Simulation summary

tetragonal LiHfPd [P4/nmm] | the Boltzmann equation for a metal (r2SCAN, scaled by Ziman's formula, with PBEsol's spin-orbit correction) | r2SCAN Ziman electron-phonon resistivity at 77 K, SOC-corrected where applicable: 3.40 μΩ cm
(0001)-oriented hexagonal GdZnAl surface [P63/mmc] | r2SCAN meta-GGA | surface formation energy: 1.2 J/m2
La3Mg2TaO9 [P21/c] | HSE06 hybrid DFT | calculated Eg: 5.3 eV [observed: LaMg0.6667Ta0.3333O3 (alloy, perovskite): optical gap 4.6 eV (powder, diffuse reflectance)]
cubic Na6SrBr8 [Fm-3m] | r2SCAN meta-GGA | magnetic moment: 0.0 μB/atom
orthorhombic MgSnO3 (magnesium metastannate) [Pnma] | HSE06 hybrid DFT | magnetic moment: 0.0 μB/atom
orthorhombic YPtGa [Pnma] | Meep, on r2SCAN | extinction ratio of the wire-grid polariser at a wavelength of 193 nm: 18.3 dB | wire-grid polarizer transmittance at 193 nm: 27 %
Nd5Co21B4 [P6/mmm] | r2SCAN meta-GGA (remark: 4f moments left out; the magnetic order is undecided) | magnetic moment: 0.8 μB/atom [observed: saturation moment per atom 1.037 μB (saturation magnetization)]
cubic SrB6 (strontium hexaboride) [Pm-3m] | r2SCAN meta-GGA | bulk modulus: 153 GPa
tetragonal Ba2CuUO6 [I4/m] | r2SCAN meta-GGA | E_f: -2.8 eV per atom
triclinic AgCoF6 [P-1] | r2SCAN meta-GGA | mass density: 4.79 g cm⁻³ | E_coh: 3.26 eV per atom
In4S [I4/m], (321) surface | r2SCAN+rVV10 | vacuum work function: 4.0 eV
Ba2PtAl [Amm2] | r2SCAN meta-GGA | calculated Eg: 0.0 eV